Al3PdNi2Zr3 (P-62m) / WC / density of states within about 0.4 eV of the Fermi level: 0.567 states/eV per atom
strontium titanium oxide(100) (P21/m), 5.4 Å film / HSE06 / ionization energy: 6.00 eV; vs expt.: SrTiO3 (cubic perovskite, Pm-3m): ionisation energy = 7.5 eV ((001) face, photoelectron spectroscopy)
cinnabar cadmium(II) telluride (P3121), P atom occupying a Cd lattice site (P_{Cd}), 1 in 12 / TM (remark: doubtful: the moment doesn't fit the electron count, so bands are partly filled on this k-mesh) / net spin moment of the cell: 0.889 μB / largest spin moment on one atom: 0.225 μB
In2Pd4Ca (P42/mnm) / PET-OMAD-S (machine-learned potential) / elastic constant C44: 29.69 GPa / Poisson's ratio (Hill average): 0.408
La2Ru2CGe2 (C2/m), B substituting for C, 1 in 4 / r2SCAN / density of states within about 0.4 eV of the Fermi level: 0.477 states/eV per atom
BiPd6Ta (P4/mmm), Pt atom occupying a Pd lattice site (Pt_{Pd}) (next to 8 Pd and 4 Ta), 1 in 24 / PBEsol / density of states within about 0.4 eV of the Fermi level: 0.564 states/eV per atom
Au3ZnSn3 (R-3), (11-20) surface, 7.9 Å film / HSE06 (remark: doubtful: it includes the strain energy of another functional's geometry) / surface energy: 0.47 J/m²
AuGa (Pnma) / r2SCAN / formation energy: -0.22 eV per atom